GGA-PBEsol predicts that the Mn-Ni-In compound MnNi₆In [P4/mmm] (keeping the MnPd₆In lattice) has a density of states within about 0.2 eV of the Fermi level of 1.183 states/eV per atom, a spin polarisation near the Fermi level of -44.57 %, a largest spin moment on one atom of 3.558 μB, a magnetocrystalline anisotropy (positive for an easy axis) of 0.033 meV/atom, a magnetocrystalline anisotropy per volume (positive for an easy axis) of 0.357 MJ/m³ and an orbital moment of the most magnetic element of 0.015 μB.
GGA-PBEsol gives CuInSn2O6 [R3] a volume of 12.3 Å³/atom.
PET-MAD-S 1.6+D3(BJ) (machine-learned potential) predicts that O3-NaCoO2 [R-3m] (remark: without LO-TO splitting) has a highest zone-center phonon frequency of 583 cm-1. Experimentally, NaCoO2 (R-3m) has a highest zone-centre phonon of 586.4 cm⁻¹ (alpha, three-layer hexagonal cell, powder, 300 K, Raman).
HSE06 predicts that As₇B₆Sc [R3] has a volume of 15.3 Å³/atom.
r2SCAN+rVV10 gives Ta2Nb7 [C2/m] (at 6 GPa) a volume of 17.3 Å³/atom.
r2SCAN+rVV10 predicts that the Ta-W-Ru-Ni compound TaWRuNi₅ [Amm2] has a volume of 12.1 Å³/atom.
HSE06 gives the magnesium telluride MgTe [Fm3̄m] an onset of strong absorption (10 per μm) of 3.176 eV, a reflectance at 589 nm of 25.09 %, a refractive index at 589 nm of 3.007, an extinction coefficient at 589 nm of 0.000, a refractive index at 193 nm of 2.007 and an extinction coefficient at 193 nm of 2.711.
SevenNet-0+D3(BJ) (machine-learned potential) gives Cd5HgS5Te [P3m1] (at 4 GPa) a volume of 25.1 Å³/atom.
DD-r2SCANH predicts that C₁₀H₈I₂N₂Pt [C2/c] (at a pressure of 1 GPa) has a calculated band gap of 3.33 eV.
MACE-MPA-0 (machine-learned potential) predicts that Cl₂I₂K₂Mg [I4/mmm] (at a pressure of 2 GPa) has a volume of 30.5 Å³/atom.
GGA-PBEsol gives the K-Li-Ac-Bi compound KLi₂AcBi₂ [P3̄m1] a volume of 30.8 Å³/atom.
r²SCAN predicts that Fe3B [Pnma] (+2% biaxial strain in the (010) plane) (remark: doubtful) has an energy relative to the unstrained cell of 7.983 meV/atom and a mean in-plane stress, positive in tension of 6.286 GPa.
GGA-PBEsol gives the lead tantalum oxide PbTa₇O₉ [P4/mmm] a bulk modulus of 234 GPa.
RS-DDH gives Nb12WO33 [C2] (+1% biaxial strain in the (100) plane) a calculated band gap of 3.69 eV.
r²SCAN predicts that MnPdNi [C2/m] (at 5 GPa) has a longest distance from Mn to its first shell of neighbours of 2.792 Å and a change in volume of -2.971 %.
GGA-PBEsol gives the Hf-Pd-Au compound Hf₂Pd₃Au₄ [C2/m] (uniaxial [010] strain of +2.4%) a calculated band gap of 0.00 eV.
PBEsol+DMFT predicts that ZrTiZnGa [I-4m2] has a calculated band gap of 0.00 eV.
TASK gives Ag₂Bi₂Ca₂S₃Se₃ [Pm] (keeping the Sr₂Ag₂Bi₂Se₃S₃ lattice) a calculated band gap of 1.70 eV.
PET-OMat-S (machine-learned potential) predicts that the Co-Ag compound CoAg₈ [I4/mmm] (remark: without LO-TO splitting) has a highest zone-center phonon frequency of 154 cm-1.
HISS predicts that LiCuAg3Zn4 [Imm2] (+0.5% biaxial strain in the (010) plane) has a density of states within about 0.2 eV of the Fermi level of 0.217 states/eV per atom, an energy relative to the unstrained cell of 0.363 meV/atom and a mean in-plane stress, positive in tension of 0.841 GPa.
GGA-PBEsol predicts that Cd₂Se₃Sn₂Te [C2/m] has a volume of 25.5 Å³/atom.
PET-OMat-S (machine-learned potential) gives RbCeS2 [R-3m] a volume of 30.2 Å³/atom. Measurements on RbCeS2 (R-3m) find a volume of 29.77 Å³/atom (293 K, diffraction).
r²SCAN predicts that ilmenite-type CaO₃Sn (+2.25% [11̄00]/[112̄0] shear strain) has a median energy of the optical transitions of 9.590 eV, an energy relative to the unstrained cell of 1.344 meV/atom and a shear stress of 1.423 GPa.
PET-MAD-S 1.6 (machine-learned potential) predicts that La₃Sb₂Te [P6₃/mmc] has an elastic constant C44 of 36.85 GPa, a Poisson's ratio (Hill average) of 0.277, a longitudinal speed of sound in a polycrystal of 3.737 km/s, a transverse speed of sound in a polycrystal of 2.075 km/s and an elastic Debye temperature of 209.9 K.